Computed values

At the SCAN level, PdNi₃Ge₄ (Pm, monoclinic) shows a theoretical bandgap of 0.00 eV. At the r²SCAN0 level, B3 titanium monocarbide shows a theoretical bandgap of 1.97 eV. At the GW (G₀W₀@PBEsol) level, ScAlN₂ (P4/mmm, tetragonal) ((110)-plane biaxial strain: +1.6%, cell clamped out of plane) shows a theoretical bandgap of 1.90 eV. According to rev-vdW-DF2, LaTiPb (P6₃/mmc, hexagonal) has a theoretical bandgap of 0.00 eV. According to DFT (PBE), Ir₂Co₃Ni (C2/m, monoclinic) has a theoretical bandgap of 0.00 eV. At the DFT (PBE) level, Li₂HfMoO₆ (C2, monoclinic) shows a theoretical bandgap of 2.65 eV. According to vdW-DF-C09, BaCaPd₄Sb₄ (I4/mmm, tetragonal) has a theoretical bandgap of 0.00 eV. According to rev-vdW-DF2, Sr₃Ru₂S₇ (C2/m, monoclinic) (at p = 1 GPa) has a theoretical bandgap of 0.00 eV. According to GW (G₀W₀@PBEsol), cubic BTO (Pm3̄m, cubic) ((111) in-plane biaxial strain of +2%) has a theoretical bandgap of 2.89 eV. Measurements on unstrained BaTiO3 (Pm-3m) find a band gap of 3.41 eV (thermal gap from high-temperature equilibrium conductivity (above 600 C), conductivity minimum vs PO2). According to DFT (PBE), Pb3O4 (P42/mbc) (-2% uniaxial strain along [100]) has a theoretical bandgap of 1.16 eV. In the lab, unstrained Pb3O4 (red lead, P42/mbc) shows a band gap of 2.14 eV. At the hybrid DFT (HSE06) level, scandia (R3̄c, rhombohedral) shows a theoretical bandgap of 5.99 eV. Experimentally, Sc2O3 (bixbyite, Ia-3) has a band gap of 6.3 eV. At the DFT (r2SCAN) level, WTa₅Cr₂N₈ (C2/m, monoclinic) (ISPIN = 1) shows a theoretical bandgap of 0.00 eV. At the DFT-LDA level, hafnia (P6₃mc, hexagonal) shows a theoretical bandgap of 4.36 eV. Experimentally, HfO2 (phase not stated) has a band gap of 5.65 eV (indirect). At the WC level, a sheet of MoSTe shows a theoretical bandgap of 1.01 eV. According to DFT (PBEsol), Pb₄C₃Ge (Amm2, orthorhombic) (+2% uniaxial deformation along [001]) has a theoretical bandgap of 0.00 eV. At the DFT (r2SCAN) level, Lu₄PO₄Cl (C2/m, monoclinic) shows a theoretical bandgap of 0.92 eV. According to LAK, α-tin(II) sulfide (+0.5% uniaxial deformation along [001]) has a theoretical bandgap of 1.19 eV. In the lab, unstrained SnS (orthorhombic, Pnma) shows a band gap of 1.07 eV (ceramic). At the GW (G₀W₀@PBE) level, RbPbI₂Br (P4/mmm, tetragonal) (at p = 3 GPa) shows a theoretical bandgap of 1.64 eV. According to DFT (PBE), SrZrPt₂Bi₂ (R3m, rhombohedral) ((0001) in-plane biaxial strain of +2.25%) has a theoretical bandgap of 0.00 eV. At the HSE06@PBE level, Zn₄S₃Te (Cm, monoclinic) ((001) in-plane biaxial strain of -1%) shows a theoretical bandgap of 1.74 eV. According to HSE06@PBE, cristobalite-like boron phosphate ((001) in-plane biaxial strain of +1.5%) has a theoretical bandgap of 9.50 eV. At the HSE06@PBE level, AlB3N3P (Pmm2) (at 4.5 GPa) shows a theoretical bandgap of 1.85 eV. According to HSE06@PBE, scheelite-type PbWO4 (I41/a) (at 6 GPa) has a theoretical bandgap of 4.20 eV. Experimentally, PbWO4 (I41/a) at ambient pressure has an optical gap of 4.3 eV (exciton peak from polarized reflectivity). At the DFT (PBEsol) level, PdCu₅ (C2/m, monoclinic) shows a theoretical bandgap of 0.00 eV.